A (100) film of YSc2Sb3 (about 8 Å thick ({110} on the underlying cubic axes), with Er for the outermost Y) was studied in DFT-PBEsol, where its work function equals 4.16 eV.

Within optB86b-vdW, a Ti-for-Al substitution in B2 AlIr (1 in 16) (remark: doubtful: the average over energy may be far from the value at the Fermi level itself, and can even change the other way) is found to have a density of states within about 0.4 eV of the Fermi level of 0.478 states/eV per atom.

Within DFT-HSE06, a neutral vacancy on the Ti sublattice in rhombohedral Ti-Co-Pt-Al compound TiCoPtAl [R3m] (32-atom cell) (remark: doubtful) is found to have a net spin moment of the cell of 0.500 μB and a largest spin moment on one atom of 1.872 μB.

trigonal rubidium mercury bismuth bromide RbHgBiBr₆ [P312] was studied in DFT-r2SCAN, where its formation energy equals -1.12 eV per atom.

Within DFT-r2SCAN, monoclinic V-Co-Pd compound V₄Co₃Pd₃ [Pm] is found to have a magnetic moment of 0.55 μB per atom.

A (11-20) slab of trigonal barium lanthanum palladium antimonide BaLaPd₂Sb₂ [P-3m1] (9.1 Å film) was studied in DFT-HSE06 (remark: doubtful: it includes the strain energy of another functional's geometry), where its surface energy equals 0.84 J/m².

A sheet of MoTe2 was studied in DFT-r2SCAN, where its electron affinity equals 3.93 eV.

cubic Pt-Ni-Al compound PtNiAl₂ [Fm-3m] was studied in DFT-r2SCAN, where its formation energy equals -0.85 eV per atom.

A (100) slab of monoclinic O₃SbSm₃ [C2/m] (11.9 Å film) was studied in DFT-PBEsol, where its work function equals 3.71 eV.

Within DFT-r2SCAN, neutral antisite Al on the Rh sublattice (12-fold site) in tetragonal Rh-Al compound Rh₃Al [P4/mbm] (32-atom cell) is found to have a mean outward shift of the defect site's first shell of neighbours of 0.005 Å and a largest shift of a host atom of 0.124 Å.

Within mBEEF, a neutral vacancy on the Cr sublattice in monoclinic CCrHfN [Cm] (32-atom cell, from the pure elements) (remark: doubtful: it includes the strain energy of another functional's geometry) is found to have a formation energy of 4.57 eV.

Within DFT-PBEsol, a (010) slab of hafnium oxide Hf₄O (about 14 Å thick) is found to have a density of states within about 0.2 eV of the Fermi level of 0.834 states/eV per atom.

A (110) slab of monoclinic C₃O₂Zr₆ [C2/m] (9.4 Å film) was studied in DFT-r2SCAN, where its surface energy equals 2.57 J/m².

Within DFT-PBEsol, neutral antisite Pb on the Ca sublattice in a sheet of calcium lead bromide Ca₂PbBr₆ (27-atom cell) is found to have an ionization energy of 6.93 eV.

A (11-20) slab of ordered YAs₀.₅Sb₀.₅ (about 8 Å thick (on the ordered crystal's own axes), with La for the outermost Y) was studied in mBEEF, where its work function equals 3.04 eV.

Within DFT-r2SCAN, a neutral vacancy on the O sublattice (site 2 of 4) in monoclinic titanium ruthenium oxide TiRu₃O₈ [P2/m] (48-atom cell) is found to have a density of states within about 0.4 eV of the Fermi level of 0.541 states/eV per atom.

Within vdW-DF-cx, LaRhNiSnAs [P4/nmm] is found to have a density of states within about 0.2 eV of the Fermi level of 0.635 states/eV per atom.

orthorhombic La-Pd-Zn compound LaPdZn [Pnma] was studied in DFT-HSE06, where its volume equals 21.9 Å³ per atom.

A Ge-for-Pt substitution (next to 11 Pt and 1 Ti) in tetragonal Ti-Pt compound TiPt₈ [I4/mmm] (4.17% Ge) was studied in rev-vdW-DF2, where its density of states within about 0.4 eV of the Fermi level equals 0.731 states/eV per atom.

Within SevenNet-l3i5 (machine-learned potential), tetragonal Ru-Ni-Cu compound Ru₂NiCu [P4/mmm] is found to have a volume of 12.9 Å³ per atom.

Fe substituting for V in alpha-Cu3V2O8 [P-1] (1 in 4) was studied in SCAN+rVV10 (remark: doubtful: it includes the strain energy of another functional's geometry), where its substitution energy equals 5.85 eV.

A Bi-for-Te substitution (next to 1 Cd and 3 Zn) in rhombohedral ordered Mg₀.₂₅Cd₀.₂₅Zn₀.₅Te [R3m] (1 in 16) was studied in BLYP (remark: doubtful: the moment doesn't fit the electron count, so bands are partly filled on this k-mesh), where its net spin moment of the cell equals 0.555 μB and its largest spin moment on one atom equals 0.221 μB.

Within SevenNet-l3i5 (machine-learned potential), monoclinic AlAs₄Ga₅P₂ [C2/m] is found to have a formation energy of -0.10 eV per atom.

tetragonal yttrium cobalt platinum carbide Y₂CoPtC [P4/mmm] was studied in DFT-HSE06, where its density of states within about 0.4 eV of the Fermi level equals 0.358 states/eV per atom.

In the lab, CdSe0.25S0.75 (alloy, P63mc) shows a refractive index of 2.32 (film, transmission). Within DFT-PBEsol, cubic ordered CdSe₀.₂₅S₀.₇₅ [P-43m] (remark: doubtful) is found to have a mean electronic relative permittivity of 7.256 and a long-wavelength refractive index (mean over directions) of 2.694.

A vanadium-for-Sc substitution in NiAs-type ScTe (1 in 24) was studied in DFT-PBEsol, where its substitution energy equals 2.36 eV.

A 2D sheet of monoclinic SeTeZr [Cm] (1 layer) was studied in HSE06+D3(BJ) (remark: doubtful: this k-mesh is coarse for a metal), where its ionization energy equals 5.12 eV.

A neutral vacancy on the Co sublattice in orthorhombic Fe-Co-Ni compound Fe₂CoNi₃ [Cmmm] (36-atom cell, from the pure elements) was studied in DFT-r2SCAN, where its formation energy equals 1.85 eV.

Within PET-OMAD-S (machine-learned potential), a K-for-Sr substitution (site 1 of 2) in tetragonal BrClCuO₂Sr₂ [I4mm] (1 in 10) is found to have a substitution energy of 3.06 eV.

A (100) slab of orthorhombic NiP₃Si₂ [Imm2] (3.5 Å film) was studied in r2SCAN+rVV10 (remark: doubtful: it includes the strain energy of another functional's geometry), where its surface energy equals 0.98 J/m².

A 2D sheet of monoclinic GeO₃Sn [P2₁/c] (2 layers) was studied in r2SCAN+rVV10, where its cleavage energy equals 0.19 J/m².

tetragonal hafnium vanadium nitride Hf₄VN₄ [I4/m] was studied in DFT-HSE06, where its density of states within about 0.2 eV of the Fermi level equals 0.266 states/eV per atom.